| Crystal | Symmetry | System | measured | Functional | Computed band gap [eV] |
|---|---|---|---|---|---|
| AlGeS | R-3m | - | - | r2SCAN+D3(BJ) | 0.57 |
| ZrSc$_{4}$Ag | P4/mmm | keeping the MgSc$_{4}$Zr lattice | - | HSE12s | 0.00 |
| Pd$_{3}$Nb$_{2}$ | Immm | -1.5% [010] uniaxial strain | - | OFR2 | 0.00 |
| ordered In$_{0.5}$Ga$_{0.5}$S | R3m | under biaxial strain of -3% in the (0001) plane, other dimensions fixed | - | rev-vdW-DF2 | 1.32 |
| SnS | Pnma | +1.2% uniaxial strain along [001] | unstrained SnS (orthorhombic layered, Pnma): band gap 1.15 eV (80 K, optical absorption) | HSE06 | 0.93 |
| graphane (CH) | P-3m1 | - | - | HSE06 | 4.92 |
| SnV$_{2}$ | I4/mmm | - | - | HSE06 | 0.00 |
| Zn$_{2}$MgO$_{3}$ | P3m1 | under biaxial strain of +3% in the (0001) plane, other dimensions fixed | Zn2MgO3 (alloy, P63mc): band gap 3.99 eV (film, optical transmission) | BEEF-vdW | 1.27 |
| LuY$_{2}$LaO$_{6}$ | P3m1 | -1.5% (0001) biaxial strain | - | HSE06 | 5.50 |
| Nb2RhNiCu2Al2 | P-4m2 | - | - | r2SCAN+rVV10 | 0.00 |
| ordered RbNaSe$_{0.5}$Te$_{0.5}$ | P4mm | - | - | RS-DDH | 3.48 |
| Cu$_{3}$CsS$_{2}$ | C2/m | - | - | r2SCAN+rVV10 | 0.99 |